Relaxed structures from a DFT study of interstitial Cu in BN (P63/mmc)

They can include metastable forms and reference structures, such as a clean host or a free molecule. Learned potentials proposed many of the starting structures, and made any amorphous part.

A periodic cell (B48CuN48, charge +1), relaxed in r2SCAN+rVV10 with forces of up to 0.15 eV/Å left:
97
Lattice="3.7508 -6.4965 6.5286 -7.5016 0 6.5286 -5.001 -8.662 0" pbc="T T T"
B -2.48 -7.213 1.698
N -4.991 -5.775 1.713
N -2.49 -5.773 1.684
B -3.738 -5.052 1.702
B -1.239 -5.053 1.672
N -3.743 -3.612 1.717
N -1.242 -3.609 1.739
B 0.011 -2.903 1.741
B -3.723 -9.381 1.78
N -6.241 -7.947 1.806
N -3.734 -7.938 1.775
B -4.974 -7.204 1.787
B -2.498 -2.899 1.802
N 0.009 -1.444 1.825
N -2.509 -1.455 1.918
B -1.263 -0.748 1.98
N 1.247 -5.038 4.738
B -3.749 -12.257 4.831
N -2.494 -11.544 4.846
N 0.005 -7.213 4.815
B -0.002 -5.767 4.809
N -4.996 -11.544 4.913
B -2.494 -10.101 4.9
N -8.744 -9.381 4.923
N -3.743 -9.381 4.939
N -1.243 -9.38 4.885
B -8.744 -7.938 4.904
B -3.744 -7.938 4.946
B -1.249 -7.938 4.879
N -7.495 -7.215 4.932
N -2.494 -7.216 4.922
B -7.495 -5.772 4.906
B -4.993 -5.773 4.939
B -2.495 -5.773 4.925
N -6.244 -5.052 4.909
N -3.744 -5.051 4.94
N -1.244 -5.05 4.895
B -6.238 -3.613 4.86
B -3.743 -3.609 4.935
B -1.245 -3.606 4.925
N -4.993 -2.885 4.891
B -4.984 -1.445 4.859
B -7.495 -10.105 4.956
B -4.994 -10.102 4.951
N -6.244 -9.38 4.959
B -6.245 -7.936 4.963
N -4.994 -7.216 4.952
N -2.494 -2.885 4.955
Cu 2.933 -6.766 6.564
N -6.243 -12.272 8.143
B -7.493 -11.548 8.13
N -7.493 -10.105 8.133
N -4.992 -10.107 8.127
B -6.242 -9.384 8.122
B -3.742 -9.384 8.135
N -6.24 -7.939 8.12
N -3.741 -7.94 8.126
B -7.489 -7.217 8.139
B -4.991 -7.216 8.108
N -7.493 -5.774 8.147
N -4.993 -5.772 8.119
N -2.491 -5.774 8.139
B -6.244 -5.053 8.139
B -3.741 -5.051 8.12
N -3.743 -3.608 8.13
N -3.742 -12.273 8.195
B -4.995 -11.548 8.152
B -2.492 -11.547 8.202
N -9.992 -10.104 8.21
N -2.492 -10.108 8.167
B -8.738 -9.38 8.169
B -1.243 -9.386 8.211
N -8.74 -7.938 8.174
N -1.243 -7.942 8.213
B -2.492 -7.218 8.151
B -1.244 -5.051 8.173
N -6.243 -3.607 8.177
B -4.99 -2.887 8.17
B -3.76 -13.705 8.267
B -0.004 -7.221 8.315
N 0.007 -5.777 8.256
N -8.738 -13.702 11.236
B -3.718 -7.957 11.247
N -4.99 -7.213 11.238
B -5.003 -5.736 11.203
B -7.483 -14.427 11.279
B -8.744 -12.255 11.325
B -4.994 -10.107 11.347
N -6.244 -9.38 11.343
N -3.74 -9.388 11.314
B -6.267 -7.949 11.299
N -2.484 -7.214 11.284
N -6.243 -13.71 11.373
B -6.244 -12.266 11.381
N -7.493 -11.543 11.371
N -4.994 -11.545 11.4
B -7.498 -10.102 11.38

A periodic cell (B48CuN48, charge -1), relaxed in r2SCAN+rVV10 with forces of up to 0.11 eV/Å left:
97
Lattice="3.7508 -6.4965 6.5286 -7.5016 0 6.5286 -5.001 -8.662 0" pbc="T T T"
B -2.515 -7.21 1.728
N -5.004 -5.754 1.687
N -2.504 -5.757 1.7
B -3.754 -5.036 1.689
B -1.251 -5.02 1.723
N -3.757 -3.595 1.684
N -6.237 -7.93 1.817
N -3.762 -7.926 1.832
B -5 -7.198 1.795
N -1.256 -3.582 1.826
B -2.505 -2.874 1.791
N -2.489 -1.438 1.814
B -3.821 -9.408 1.905
B -0.002 -2.785 1.89
B -1.172 -0.751 1.891
N -4.997 -10.092 2.689
B -5 -10.091 4.354
B -6.244 -3.6 4.748
N -5.001 -11.549 4.803
N -6.264 -9.361 4.797
N -3.739 -9.361 4.805
N -6.253 -5.035 4.841
N -5.002 -2.869 4.794
B -4.996 -1.426 4.773
B -3.766 -12.249 4.857
N -2.502 -11.532 4.856
B -7.49 -10.078 4.856
B -2.514 -10.078 4.872
N -8.761 -9.367 4.881
N -1.244 -9.368 4.931
B -8.754 -7.924 4.882
B -6.254 -7.941 4.868
B -3.747 -7.941 4.889
B -1.252 -7.926 4.935
N -7.508 -7.199 4.916
N -5.001 -7.203 4.883
N 0.003 -7.206 4.891
B -7.503 -5.763 4.866
B -5 -5.767 4.888
B -0.002 -5.759 4.915
N -3.751 -5.037 4.917
N 1.251 -5.043 4.889
B -3.743 -3.592 4.871
B -1.235 -3.587 4.883
N -2.501 -2.869 4.871
N -2.496 -7.201 4.969
B -2.497 -5.76 4.956
N -1.249 -5.04 4.96
Cu -7.511 -1.417 6.698
N -6.247 -12.259 8.112
N -3.744 -12.264 8.137
B -7.499 -11.536 8.138
B -4.995 -11.54 8.091
B -2.499 -11.533 8.142
N -7.51 -10.091 8.135
N -5.005 -10.094 8.071
N -2.506 -10.088 8.092
B -6.258 -9.37 8.08
B -3.757 -9.368 8.055
B -1.25 -9.371 8.139
N -6.256 -7.922 8.088
N -3.751 -7.92 8.06
N -1.24 -7.927 8.13
B -7.51 -7.198 8.147
B -5.006 -7.195 8.077
B -2.491 -7.204 8.088
N -2.495 -5.761 8.105
N -5.006 -5.75 8.122
B -3.748 -5.036 8.131
B -1.238 -5.042 8.124
B -3.73 -13.715 8.213
B -8.772 -9.374 8.216
N -8.759 -7.925 8.197
B 0.024 -7.212 8.211
N -7.505 -5.753 8.189
N 0.01 -5.765 8.175
B -6.259 -5.014 8.206
N -3.744 -3.597 8.186
N -10.012 -10.099 8.341
N -6.248 -3.579 8.333
B -4.995 -2.874 8.303
B -3.754 -7.926 11.085
N -3.752 -9.376 11.151
N -5.006 -7.199 11.174
N -2.502 -7.198 11.175
B -7.503 -14.411 11.287
N -8.754 -13.7 11.319
B -5.008 -10.095 11.27
N -6.251 -9.367 11.32
B -6.26 -7.925 11.301
B -5.009 -5.75 11.303
N -6.256 -13.696 11.377
B -8.763 -12.25 11.38
B -6.256 -12.252 11.387
N -7.505 -11.534 11.398
N -5.003 -11.531 11.362
B -7.505 -10.089 11.404

A periodic cell (B48CuN48, charge -3), relaxed in r2SCAN+rVV10 with forces of up to 0.23 eV/Å left:
97
Lattice="3.7508 -6.4965 6.5286 -7.5016 0 6.5286 -5.001 -8.662 0" pbc="T T T"
N -5.001 -5.752 1.694
N -2.502 -5.757 1.724
B -3.751 -5.033 1.692
N -3.751 -3.595 1.66
B -5 -7.197 1.841
B -2.526 -7.215 1.772
B -1.249 -5.01 1.763
B -2.499 -2.869 1.808
N -6.232 -7.933 1.906
N -3.767 -7.929 1.923
N -1.251 -3.576 1.906
N -2.475 -1.436 1.871
B -3.868 -9.429 2.01
B -0.001 -2.751 2.016
B -1.129 -0.767 2.004
N -5 -10.096 2.899
B -5.002 -10.093 4.514
B -6.27 -3.599 4.603
N -5.009 -2.868 4.713
B -5.012 -1.408 4.662
N -8.76 -9.362 4.842
B -8.758 -7.921 4.835
N -0.004 -7.202 4.824
B -7.505 -5.76 4.799
N -6.25 -5.046 4.755
B -3.765 -12.258 4.912
N -2.5 -11.535 4.897
B -7.5 -10.074 4.909
B -2.504 -10.082 4.935
N -6.269 -9.358 4.94
N -3.732 -9.36 4.942
N -1.237 -9.365 4.934
B -6.26 -7.938 4.932
B -1.247 -7.922 4.925
N -7.51 -7.196 4.913
N -5.002 -7.204 4.934
B -5.006 -5.765 4.871
B 0.001 -5.759 4.893
N -3.755 -5.033 4.905
N 1.249 -5.043 4.856
B -3.761 -3.58 4.855
N -2.506 -2.869 4.919
N -5.002 -11.552 4.951
B -3.748 -7.94 4.962
N -2.497 -7.198 4.988
B -2.502 -5.756 4.967
N -1.253 -5.041 4.984
B -1.24 -3.587 4.957
Cu -7.502 -1.409 6.849
N -5.007 -10.095 8.03
N -2.499 -10.088 8.039
B -3.755 -9.366 8.036
N -3.751 -7.921 8.033
N -6.248 -12.262 8.091
N -3.74 -12.266 8.132
B -7.504 -11.538 8.116
B -4.993 -11.541 8.069
B -2.495 -11.531 8.13
N -7.519 -10.093 8.117
B -6.261 -9.371 8.05
B -1.245 -9.369 8.098
N -6.261 -7.923 8.07
N -1.232 -7.928 8.094
B -5.005 -7.195 8.084
B -2.49 -7.206 8.086
N -2.495 -5.758 8.067
N -5.011 -5.744 8.096
B -3.751 -5.037 8.102
B -1.235 -5.048 8.111
B -3.719 -13.721 8.244
B -8.788 -9.381 8.237
N -8.765 -7.929 8.225
B -7.514 -7.2 8.158
B 0.037 -7.218 8.225
N -7.506 -5.753 8.22
N 0.015 -5.768 8.189
B -6.261 -5.003 8.23
N -3.748 -3.597 8.164
B -5.002 -2.87 8.321
N -10.026 -10.099 8.407
N -6.254 -3.573 8.404
N -3.749 -9.407 10.949
N -5.032 -7.185 10.997
N -2.475 -7.184 10.993
B -7.496 -14.436 11.141
B -4.979 -10.092 11.112
N -8.755 -13.701 11.229
N -5.003 -11.537 11.248
N -6.245 -9.365 11.217
B -6.244 -7.906 11.175
B -5.014 -5.776 11.188
N -6.252 -13.693 11.272
B -8.758 -12.264 11.349
B -6.251 -12.255 11.299
N -7.502 -11.531 11.342
B -7.487 -10.082 11.355
B -3.749 -7.94 11.397

A periodic cell (B48CuN48, charge -2, net moment 1 μB), relaxed in r2SCAN+rVV10 with forces of up to 0.14 eV/Å left:
97
Lattice="3.7508 -6.4965 6.5286 -7.5016 0 6.5286 -5.001 -8.662 0" pbc="T T T"
N -2.503 -5.757 1.711
N -5.003 -5.749 1.693
B -3.752 -5.033 1.69
B -1.25 -5.017 1.74
N -3.753 -3.593 1.671
B -5.002 -7.192 1.829
B -2.52 -7.211 1.751
B -2.501 -2.871 1.8
N -2.479 -1.436 1.84
B -3.842 -9.412 1.949
N -6.236 -7.927 1.872
N -3.766 -7.922 1.885
N -1.251 -3.581 1.861
B 0.001 -2.778 1.948
B -1.15 -0.754 1.942
N -4.996 -10.099 2.779
B -5.001 -10.089 4.428
B -6.259 -3.606 4.663
B -5.003 -1.418 4.719
B -7.504 -5.763 4.823
N -6.25 -5.046 4.788
N -5.007 -2.87 4.752
B -3.767 -12.25 4.885
N -5.003 -11.546 4.867
N -2.501 -11.533 4.876
B -7.496 -10.077 4.877
B -2.508 -10.08 4.902
N -8.76 -9.364 4.86
N -6.268 -9.358 4.857
N -3.734 -9.359 4.863
N -1.241 -9.366 4.935
B -8.755 -7.923 4.859
B -6.257 -7.938 4.894
B -3.748 -7.939 4.922
B -1.25 -7.923 4.932
N -7.509 -7.199 4.911
N -5.001 -7.203 4.906
N -0.002 -7.201 4.865
B -5.001 -5.766 4.875
B 0 -5.757 4.909
N -3.752 -5.034 4.909
N 1.249 -5.038 4.88
B -3.754 -3.586 4.861
B -1.239 -3.585 4.917
N -2.505 -2.869 4.891
N -2.497 -7.199 4.979
B -2.499 -5.757 4.962
N -1.251 -5.038 4.973
Cu -7.504 -1.37 6.784
N -5.008 -10.094 8.045
B -3.756 -9.368 8.044
N -3.751 -7.922 8.046
N -6.248 -12.261 8.101
N -3.744 -12.264 8.134
B -7.502 -11.538 8.127
B -4.995 -11.54 8.077
B -2.499 -11.531 8.136
N -7.516 -10.093 8.123
N -2.501 -10.087 8.063
B -6.261 -9.372 8.064
B -1.247 -9.369 8.12
N -6.26 -7.924 8.079
N -1.236 -7.926 8.115
B -5.005 -7.199 8.081
B -2.492 -7.207 8.087
N -5.007 -5.751 8.114
N -2.495 -5.762 8.091
B -3.749 -5.039 8.122
B -1.237 -5.046 8.121
B -3.726 -13.715 8.236
B -8.781 -9.378 8.223
N -8.762 -7.928 8.209
B -7.512 -7.2 8.151
B 0.032 -7.216 8.22
N -7.505 -5.753 8.203
N 0.013 -5.768 8.186
B -6.258 -5.014 8.219
N -3.746 -3.599 8.177
B -4.998 -2.874 8.312
N -10.02 -10.1 8.367
N -6.251 -3.58 8.367
N -3.75 -9.41 11.022
N -5.024 -7.191 11.114
N -2.481 -7.186 11.098
B -7.499 -14.423 11.225
B -4.992 -10.1 11.178
N -8.757 -13.7 11.286
N -6.253 -13.695 11.326
B -6.255 -12.256 11.34
N -5.005 -11.54 11.294
N -6.245 -9.367 11.271
B -6.254 -7.916 11.251
B -3.748 -7.947 11.271
B -5.015 -5.764 11.261
B -8.759 -12.258 11.368
N -7.504 -11.53 11.371
B -7.495 -10.084 11.381

A periodic cell (B48CuN48, net moment 1 μB), relaxed in r2SCAN+rVV10:
97
Lattice="3.7508 -6.4965 6.5286 -7.5016 0 6.5286 -5.001 -8.662 0" pbc="T T T"
B -2.494 -7.215 1.738
N -2.494 -5.774 1.697
B -3.743 -5.05 1.716
B -1.244 -5.048 1.662
N -3.745 -3.608 1.681
N -1.243 -3.604 1.72
N -4.995 -5.768 1.785
B -2.498 -2.886 1.75
B 0.01 -2.89 1.773
B -3.729 -9.385 1.877
N -3.743 -7.936 1.885
B -4.998 -7.202 1.924
N -2.51 -1.449 1.85
N 0.015 -1.447 1.928
B -1.263 -0.713 1.894
N -6.257 -7.914 2.059
N 0.004 -7.215 4.767
B 0.003 -5.769 4.809
N 1.247 -5.045 4.762
B -6.246 -3.608 4.833
B -4.995 -1.438 4.806
B -3.748 -12.27 4.857
N -4.996 -11.546 4.941
N -2.495 -11.548 4.855
B -2.496 -10.105 4.909
N -8.75 -9.378 4.898
N -1.246 -9.379 4.868
B -8.747 -7.934 4.889
B -1.244 -7.935 4.868
N -2.494 -7.214 4.939
B -7.5 -5.769 4.917
B -2.496 -5.77 4.932
N -6.248 -5.048 4.919
N -3.747 -5.046 4.945
N -1.246 -5.049 4.901
B -3.748 -3.603 4.924
B -1.245 -3.606 4.938
N -4.999 -2.88 4.861
B -7.499 -10.101 4.953
B -4.997 -10.102 4.973
N -6.248 -9.38 4.992
N -3.745 -9.379 4.966
B -6.249 -7.935 4.983
B -3.745 -7.935 4.974
N -7.5 -7.212 4.963
N -4.997 -7.213 4.99
B -4.997 -5.769 4.958
N -2.497 -2.883 4.95
Cu 3.247 -6.756 6.511
N -6.245 -12.269 8.139
B -7.495 -11.546 8.117
N -7.497 -10.102 8.12
N -4.995 -10.103 8.103
N -2.493 -10.105 8.146
B -6.246 -9.38 8.089
B -3.743 -9.382 8.097
N -6.248 -7.937 8.066
N -3.743 -7.939 8.058
N -1.244 -7.938 8.149
B -7.497 -7.214 8.115
B -4.995 -7.215 8.062
B -2.494 -7.216 8.091
N -7.497 -5.77 8.13
N -4.996 -5.771 8.064
N -2.493 -5.771 8.087
B -6.244 -5.05 8.121
B -3.745 -5.049 8.084
N -3.746 -3.605 8.109
B -4.995 -11.545 8.161
B -2.496 -11.545 8.24
B -8.744 -9.38 8.182
B -1.244 -9.382 8.164
N -8.748 -7.937 8.179
B -1.241 -5.051 8.153
N -6.246 -3.606 8.19
B -4.994 -2.886 8.183
N -3.748 -12.266 8.261
N -9.992 -10.104 8.259
B 0.002 -7.216 8.264
N 0.007 -5.771 8.264
B -3.751 -13.704 8.38
N -5.01 -7.233 10.966
N -8.735 -13.701 11.138
B -3.748 -7.953 11.12
B -7.485 -14.422 11.182
N -3.745 -9.389 11.243
B -6.256 -7.943 11.159
N -2.492 -7.213 11.177
B -5 -5.775 11.24
N -6.243 -13.707 11.321
B -8.746 -12.266 11.287
B -6.248 -12.264 11.348
N -7.497 -11.543 11.335
B -7.499 -10.101 11.341
B -5 -10.103 11.293
N -6.25 -9.382 11.259
N -4.998 -11.543 11.384

A periodic cell (B48CuN48, charge +2, net moment 1 μB), relaxed in r2SCAN+rVV10 with forces of up to 0.12 eV/Å left:
97
Lattice="3.7508 -6.4965 6.5286 -7.5016 0 6.5286 -5.001 -8.662 0" pbc="T T T"
B -2.481 -7.216 1.704
N -4.991 -5.773 1.745
N -2.491 -5.777 1.69
B -3.737 -5.052 1.712
B -1.24 -5.058 1.661
N -3.743 -3.612 1.712
N -1.242 -3.61 1.714
B 0.01 -2.904 1.709
B -3.72 -9.385 1.78
N -6.235 -7.948 1.836
N -3.736 -7.942 1.789
B -4.965 -7.196 1.837
B -2.498 -2.902 1.778
N 0.006 -1.442 1.801
N -2.506 -1.456 1.896
B -1.263 -0.756 1.984
N 1.245 -5.041 4.705
B -3.751 -12.258 4.82
N 0.008 -7.215 4.823
B -0.004 -5.771 4.801
N -4.995 -11.545 4.904
N -2.494 -11.548 4.85
B -7.495 -10.106 4.948
B -4.993 -10.103 4.943
B -2.495 -10.101 4.904
N -8.744 -9.382 4.917
N -6.244 -9.381 4.941
N -3.743 -9.382 4.935
N -1.242 -9.382 4.897
B -8.743 -7.94 4.903
B -3.743 -7.938 4.947
B -1.247 -7.939 4.889
N -7.495 -7.216 4.926
N -4.993 -7.217 4.947
N -2.492 -7.217 4.928
B -7.494 -5.774 4.909
B -4.993 -5.773 4.941
B -2.496 -5.774 4.928
N -6.244 -5.053 4.911
N -3.743 -5.052 4.945
N -1.243 -5.051 4.892
B -6.237 -3.614 4.865
B -3.743 -3.611 4.934
B -1.244 -3.605 4.918
N -4.992 -2.887 4.891
N -2.493 -2.886 4.947
B -4.983 -1.448 4.86
B -6.245 -7.937 4.954
Cu 2.926 -6.564 6.559
N -6.242 -12.275 8.145
B -7.491 -11.55 8.129
N -7.493 -10.108 8.133
N -4.992 -10.109 8.131
B -6.242 -9.387 8.122
B -3.743 -9.386 8.138
N -6.243 -7.942 8.117
N -3.741 -7.942 8.128
B -7.49 -7.219 8.134
B -4.992 -7.222 8.105
B -2.491 -7.22 8.148
N -7.493 -5.775 8.136
N -4.992 -5.777 8.118
N -2.492 -5.777 8.137
B -6.243 -5.055 8.124
B -3.741 -5.054 8.112
N -3.743 -3.61 8.124
N -3.741 -12.276 8.212
B -4.996 -11.55 8.16
B -2.492 -11.546 8.221
N -9.992 -10.109 8.207
N -2.492 -10.109 8.174
B -8.737 -9.384 8.169
B -1.243 -9.388 8.211
N -8.742 -7.941 8.175
N -1.241 -7.944 8.211
B -1.246 -5.053 8.173
N -6.245 -3.609 8.153
B -4.991 -2.893 8.156
B -3.764 -13.704 8.289
B -0.004 -7.221 8.306
N 0.007 -5.778 8.26
B -5.012 -5.739 11.134
B -3.716 -7.965 11.23
N -4.986 -7.214 11.245
B -7.476 -14.434 11.287
N -8.745 -13.713 11.263
B -8.743 -12.255 11.347
N -3.741 -9.389 11.32
B -6.267 -7.953 11.306
N -2.486 -7.217 11.289
N -6.243 -13.712 11.379
B -6.244 -12.267 11.394
N -7.496 -11.547 11.39
N -4.995 -11.548 11.41
B -7.497 -10.104 11.396
B -4.995 -10.11 11.361
N -6.243 -9.382 11.361

A periodic cell (B48CuN48, charge +1), relaxed in r2SCAN+rVV10:
97
Lattice="3.7508 -6.4965 6.5286 -7.5016 0 6.5286 -5.001 -8.662 0" pbc="T T T"
N -6.264 -7.945 1.648
B -3.759 -9.389 1.683
N -3.763 -7.947 1.7
B -5.013 -7.226 1.679
N -5.012 -5.781 1.685
N -2.515 -1.447 1.72
N -0.013 -1.448 1.713
B -1.264 -0.722 1.695
B -2.514 -7.238 1.775
B -3.773 -5.063 1.794
N -3.768 -3.616 1.769
N -1.265 -3.619 1.84
B -2.539 -2.876 1.806
B 0.012 -2.878 1.78
N -2.518 -5.791 1.891
B -1.255 -5.097 1.97
B -6.255 -3.612 4.749
N -7.516 -7.225 4.85
B -7.494 -5.796 4.771
N -6.264 -5.057 4.798
B -3.765 -12.279 4.937
N -2.514 -11.559 4.9
B -7.516 -10.114 4.926
B -5.015 -10.114 4.941
B -2.52 -10.116 4.903
N -8.766 -9.39 4.89
N -6.266 -9.392 4.93
N -3.766 -9.391 4.935
N -1.267 -9.393 4.856
B -8.766 -7.951 4.852
B -6.263 -7.952 4.904
B -3.766 -7.949 4.938
B -1.267 -7.949 4.902
N -5.017 -7.225 4.92
N -2.515 -7.228 4.948
N -0.016 -7.225 4.893
B -5.012 -5.784 4.891
B -0.013 -5.782 4.94
N -3.767 -5.06 4.935
N 1.238 -5.061 4.933
B -3.766 -3.617 4.917
N -5.015 -2.893 4.853
N -2.515 -2.896 4.942
B -5.014 -1.449 4.854
N -5.016 -11.558 4.95
B -2.517 -5.785 4.959
N -1.265 -5.063 4.96
B -1.265 -3.618 4.965
Cu -8.913 -4.307 6.532
B -3.764 -13.719 8.146
N -6.263 -12.275 8.113
N -3.761 -12.275 8.126
B -5.013 -11.553 8.101
B -7.512 -11.55 8.12
N -7.514 -10.107 8.128
N -5.012 -10.109 8.108
N -2.512 -10.11 8.138
B -6.263 -9.388 8.123
B -3.761 -9.384 8.111
N -3.762 -7.942 8.12
B -2.512 -7.218 8.131
N -2.513 -5.775 8.128
N -0.012 -5.78 8.145
B -1.262 -5.056 8.124
N -3.761 -3.609 8.149
B -2.512 -11.553 8.15
N -10.014 -10.11 8.182
B -8.763 -9.388 8.176
B -1.27 -9.385 8.194
N -6.261 -7.945 8.174
N -1.264 -7.946 8.164
B -5.01 -7.221 8.161
B -0.018 -7.219 8.184
N -5.011 -5.777 8.197
B -3.761 -5.053 8.152
B -5.007 -2.89 8.194
N -8.761 -7.945 8.253
B -7.506 -7.235 8.284
B -6.252 -5.061 8.304
N -6.261 -3.615 8.275
N -7.501 -5.791 8.416
B -5.009 -10.074 11.084
N -5.017 -11.548 11.234
N -6.272 -9.381 11.183
N -3.753 -9.379 11.155
N -6.267 -13.723 11.343
B -6.289 -12.295 11.264
N -7.519 -11.554 11.291
B -7.53 -10.108 11.272
B -6.272 -7.933 11.31
B -3.762 -7.934 11.274
N -5.017 -7.225 11.331
B -7.521 -14.446 11.366
N -8.766 -13.722 11.393
B -8.772 -12.281 11.377
N -2.514 -7.224 11.351
B -5.016 -5.781 11.406

A periodic cell (B48CuN48, charge +1), relaxed in r2SCAN+rVV10 with forces of up to 0.17 eV/Å left:
97
Lattice="3.7508 -6.4965 6.5286 -7.5016 0 6.5286 -5.001 -8.662 0" pbc="T T T"
B -3.739 -9.387 1.627
N -6.238 -7.943 1.619
N -3.738 -7.944 1.629
B -4.986 -7.221 1.622
N -4.989 -5.777 1.643
N -2.487 -5.777 1.636
B -3.737 -5.056 1.636
B -1.237 -5.057 1.637
N -3.733 -3.612 1.643
N -1.236 -3.615 1.613
B -2.483 -2.89 1.62
B 0.014 -2.894 1.613
N -2.485 -1.445 1.618
N 0.014 -1.449 1.611
B -1.235 -0.725 1.602
B -2.49 -7.219 1.655
B -4.992 -10.126 4.649
N -5.007 -11.556 4.71
N -6.256 -9.371 4.736
N -3.754 -9.373 4.739
B -6.269 -7.901 4.74
B -3.754 -12.272 4.82
B -7.53 -10.105 4.814
B -2.497 -10.102 4.843
B -3.749 -7.919 4.762
N -7.513 -7.202 4.837
N -5.007 -7.201 4.766
B -1.261 -3.609 4.799
N -2.507 -2.877 4.834
N -2.51 -11.541 4.867
N -8.76 -9.372 4.882
N -1.26 -9.373 4.921
B -8.765 -7.926 4.887
B -1.258 -7.93 4.908
N -2.509 -7.207 4.855
N -0.009 -7.209 4.938
B -7.513 -5.756 4.9
B -5.01 -5.753 4.853
B -2.509 -5.762 4.869
B -0.007 -5.767 4.9
N -6.26 -5.041 4.903
N -3.759 -5.041 4.874
N -1.258 -5.046 4.867
N 1.243 -5.045 4.894
B -6.26 -3.597 4.941
B -3.761 -3.599 4.885
N -5.007 -2.877 4.926
B -5.013 -1.435 4.926
Cu -5.384 -9.247 6.561
B -3.734 -13.717 8.171
N -3.739 -12.27 8.219
B -2.482 -11.553 8.222
N -9.992 -10.111 8.205
B -1.226 -9.386 8.219
N -1.23 -7.943 8.212
B 0.019 -7.218 8.168
N -7.488 -5.783 8.204
N -2.484 -5.775 8.224
N 0.016 -5.773 8.174
B -6.239 -5.057 8.205
B -3.734 -5.055 8.23
B -1.233 -5.056 8.212
N -6.237 -3.617 8.165
N -3.737 -3.614 8.232
B -4.989 -2.893 8.2
N -6.238 -12.271 8.268
B -7.494 -11.559 8.309
B -4.987 -11.568 8.289
N -2.481 -10.108 8.277
B -8.753 -9.386 8.292
N -8.742 -7.944 8.251
N -3.728 -7.932 8.34
B -7.5 -7.216 8.277
B -4.981 -7.208 8.349
B -2.47 -7.214 8.253
N -4.986 -5.779 8.252
N -7.507 -10.115 8.412
N -4.984 -10.1 8.377
B -3.705 -9.375 8.369
N -6.239 -7.943 8.377
B -6.274 -9.393 8.481
B -7.511 -14.424 11.48
N -8.761 -13.704 11.476
N -6.259 -13.704 11.466
B -8.759 -12.263 11.46
B -6.262 -12.26 11.482
N -7.511 -11.539 11.488
N -5.011 -11.537 11.476
B -7.51 -10.097 11.488
B -5.01 -10.094 11.504
N -6.261 -9.372 11.5
N -3.758 -9.373 11.495
B -6.259 -7.928 11.499
B -3.756 -7.929 11.497
N -5.007 -7.209 11.498
N -2.506 -7.206 11.483
B -5.009 -5.767 11.472

A periodic cell (B48CuN48, net moment 1 μB), relaxed in r2SCAN+rVV10 with forces of up to 0.15 eV/Å left:
97
Lattice="3.7508 -6.4965 6.5286 -7.5016 0 6.5286 -5.001 -8.662 0" pbc="T T T"
N -3.769 -7.966 1.253
B -5.013 -7.251 1.446
N -6.257 -7.979 1.539
N -2.505 -5.814 1.505
N -0.016 -1.49 1.475
N -5.007 -5.813 1.564
B -3.756 -5.092 1.585
B -1.254 -5.094 1.574
N -1.254 -3.653 1.611
B -2.503 -2.929 1.65
B -0.005 -2.928 1.551
N -2.506 -1.485 1.648
B -1.258 -0.763 1.553
N -3.754 -3.652 1.68
Cu -2.924 -8.748 3.278
N -8.746 -9.38 4.839
B -8.746 -7.936 4.842
B -4.997 -1.439 4.833
B -7.496 -10.099 4.912
N -7.496 -7.214 4.885
B -7.495 -5.77 4.882
N -6.244 -5.048 4.9
N 1.254 -5.045 4.933
B -6.246 -3.605 4.868
B -3.745 -3.606 4.904
N -4.995 -2.885 4.855
N -2.496 -2.882 4.922
B -3.748 -12.265 4.995
N -5 -11.547 5.033
N -2.496 -11.545 5.027
N -6.248 -9.38 5.011
B -6.25 -7.935 4.983
B -4.997 -5.773 4.972
B 0.007 -5.767 4.994
N -3.744 -5.05 4.97
N -1.245 -5.049 4.996
B -1.247 -3.605 4.97
B -5.007 -10.108 5.147
B -3.756 -7.941 5.144
N -5.003 -7.212 5.059
N 0.012 -7.211 5.053
B -2.495 -5.768 5.059
B -2.502 -10.106 5.157
N -1.236 -9.378 5.184
B -1.23 -7.928 5.182
N -2.487 -7.208 5.209
N -3.767 -9.397 5.354
N -9.993 -10.164 7.843
B -11.263 -9.431 7.948
B -8.744 -9.433 7.924
N -8.754 -7.979 7.921
B -10.011 -7.247 7.897
B -5.004 -2.938 8.013
B -7.505 -11.595 8.136
N -7.506 -10.151 8.08
B -7.503 -7.262 8.076
N -7.508 -5.82 8.12
B -6.256 -5.097 8.149
N -6.257 -3.654 8.09
N -3.755 -3.653 8.115
B -3.756 -13.756 8.163
N -6.257 -12.315 8.205
N -3.755 -12.313 8.2
B -5.007 -11.592 8.226
B -2.504 -11.591 8.2
B -6.257 -9.428 8.177
N -6.258 -7.984 8.174
B -5.006 -7.262 8.225
B -0.005 -7.261 8.221
N -5.007 -5.818 8.199
N -2.506 -5.817 8.238
N -0.004 -5.817 8.21
B -3.755 -5.096 8.194
B -1.255 -5.096 8.222
N -5.01 -10.149 8.255
N -2.506 -10.149 8.27
B -3.757 -9.428 8.268
B -1.255 -9.427 8.254
N -3.757 -7.984 8.278
N -1.255 -7.983 8.265
B -2.507 -7.261 8.266
N -2.497 -7.212 11.347
B -7.498 -14.43 11.359
N -8.749 -13.706 11.381
N -6.245 -13.708 11.354
B -6.247 -12.265 11.399
N -4.995 -11.544 11.405
B -4.995 -10.101 11.425
N -3.746 -9.379 11.394
B -3.746 -7.935 11.381
N -4.995 -7.211 11.411
B -4.998 -5.767 11.413
B -8.749 -12.264 11.458
N -7.497 -11.541 11.458
N -6.245 -9.377 11.492
B -6.242 -7.933 11.495
B -7.493 -10.1 11.557
